DFT results

Q: What does PBE+D3 give for zinc blende ZnS?
A: The calculated smallest direct gap is 2.167 eV.
When it is measured, the band gap is 3.8 eV (sphalerite, p-type).

Task: estimate the DFT (PBEsol) result for perovskite-type NbRbO₃ in Amm2, #38 (-1.5% biaxial strain in the (001) plane).
Answer: calculated smallest direct gap 2.952 eV

Task: estimate the revTPSS result for HfS₂ in Pa-3, #205.
Answer: calculated smallest direct gap 0.707 eV

Q: What does DFT (PBE) give for MgSeO₄ in Cmcm, #63?
A: The calculated smallest direct gap is 3.084 eV.

Task: estimate the r2SCAN meta-GGA result for MgO in Fm-3m (-2.4% biaxial strain in the (001) plane, other dimensions held).
Answer: calculated smallest direct gap 5.741 eV
Experimentally, unstrained MgO (Fm-3m) has a band gap of 7.8 eV (direct).

Q: What does HSE06@PBE give for MgCdSn2O6 in R3?
A: The calculated smallest direct gap is 3.475 eV.

Task: estimate the r2SCAN meta-GGA result for Pb2HfTiO6 in P4/mmm (at 5 GPa).
Answer: calculated smallest direct gap 1.976 eV

Task: estimate the HSE06+D3(BJ) result for ordered Ge₀.₂Si₀.₈C in P3m1, #156.
Answer: calculated smallest direct gap 3.845 eV

Q: What does HSE06@PBE give for ordered Ge₀.₅Si₀.₅O₂ in C222₁, #20 (+1% uniaxial strain along [001])?
A: The calculated smallest direct gap is 6.099 eV.

Task: estimate the r2SCAN+rVV10 result for MgZnO2 in Cm (+4.5% uniaxial strain along [010]).
Answer: calculated smallest direct gap 2.185 eV
In experiments on MgZnO2 (alloy, P63mc), the band gap is 4.5 eV (film).

Q: What does DFT (PBEsol) give for ordered ZnSe₀.₅Te₀.₅ in P3m1, #156 (+1% uniaxial strain along [0001])?
A: The calculated smallest direct gap is 0.309 eV.
When unstrained ZnSe0.5Te0.5 (alloy, F-43m) is measured, the band gap is 2.12 eV.

Task: estimate the GW (G₀W₀@LDA) result for ordered Zr₀.₅Ti₀.₅O₂ in Cmmm, #65 (+3% uniaxial strain along [001]).
Answer: calculated smallest direct gap 3.837 eV
Measurements on unstrained Zr0.5Ti0.5O2 (alloy, Pbcn) find a band gap of 3.65 eV (diffuse reflectance at room temperature).

Q: What does DFT (PBE) give for Al₃Ga₂P₂As₃ in Cm, #8 (+2.4% biaxial strain in the (001) plane)?
A: The calculated smallest direct gap is 1.253 eV.

Q: What does HSE06@PBE give for ordered Ge₀.₁₂₅Si₀.₈₇₅ in Pmm2, #25 (at 2 GPa)?
A: The calculated smallest direct gap is 1.181 eV.

Q: What does AM05 give for AlYO₃ in Imma, #74 (-0.75% uniaxial strain along [001])?
A: The calculated smallest direct gap is 4.433 eV.

Q: What does HSE06 hybrid DFT give for ordered AlP₀.₂₅As₀.₇₅ in Amm2, #38?
A: The calculated smallest direct gap is 2.205 eV.

Q: What does HSE06@PBE give for B₂NP in P3m1, #156 (+1% biaxial strain in the (11-20) plane)?
A: The calculated smallest direct gap is 1.639 eV.

Task: estimate the HSE06@PBE result for CdZnGa4O8 in C2/m.
Answer: calculated smallest direct gap 2.329 eV

Task: estimate the GW (G₀W₀@PBE) result for α-CaF₂ (-1.2% biaxial strain in the (001) plane).
Answer: calculated smallest direct gap 10.98 eV
Experiment gives unstrained CaF2 (Fm-3m) a smallest direct gap of 12.1 eV (far-UV reflectance).

Q: What does HSE06 hybrid DFT give for InVO4 in Cmmm?
A: The calculated smallest direct gap is 1.962 eV.

Task: estimate the LAK result for Ti₂ZrHfO₈ in C222, #21 (+2% uniaxial strain along [010], other dimensions held).
Answer: calculated smallest direct gap 2.859 eV

Q: What does r2SCAN meta-GGA give for a sheet of AlSe (-0.75% uniaxial strain along a shortest lattice vector)?
A: The calculated smallest direct gap is 3.116 eV.

Task: estimate the GW (G₀W₀@PBE) result for CdTiO3 in R3c.
Answer: calculated smallest direct gap 3.721 eV
Measurements on CdTiO3 (Pnma) find a band gap of 2.8 eV (powder, diffuse reflectance).

Q: What does DFT (PBE) give for TaAlPb₂O₆ in P4/mmm, #123?
A: The calculated smallest direct gap is 1.512 eV.

Task: estimate the DFT (PBE) result for Ge2N2O in Imm2 (+3% uniaxial strain along [010]).
Answer: calculated smallest direct gap 2.589 eV

Q: What does HSE06@PBE give for HfWO5 in Pmn21?
A: The calculated smallest direct gap is 2.500 eV.

Q: What does rev-vdW-DF2 give for B2NAs in P-6m2?
A: The calculated smallest direct gap is 0.527 eV.

Q: What does r2SCAN meta-GGA give for ordered Al₁.₅Ga₀.₅O₃ in Cm, #8 (-4.5% biaxial strain in the (010) plane, other dimensions held)?
A: The calculated smallest direct gap is 5.774 eV.
In experiments on Al1.5Ga0.5O3 (alloy, R-3c), the band gap is 7.88 eV (film, XPS energy-loss onset).

Q: What does PBEsol+U give for MgSb₂TiS₆ in R3, #146?
A: The calculated smallest direct gap is 0.803 eV.

Task: estimate the DFT (PBEsol) result for NaGe₃P₃ in Pmc2₁, #26 (-2% biaxial strain in the (001) plane).
Answer: calculated smallest direct gap 1.546 eV

Q: What does HSE06@PBE give for Na3As-type Na₃Sb (at 4 GPa)?
A: The calculated smallest direct gap is 1.476 eV.
Experiment gives Na3Sb (hexagonal, Na3As type, P63/mmc) a band gap of 1.1 eV (n-type).

Q: What does HSE06@PBE give for CdMgGa4O8 in F-43m (+1% biaxial strain in the (001) plane)?
A: The calculated smallest direct gap is 3.783 eV.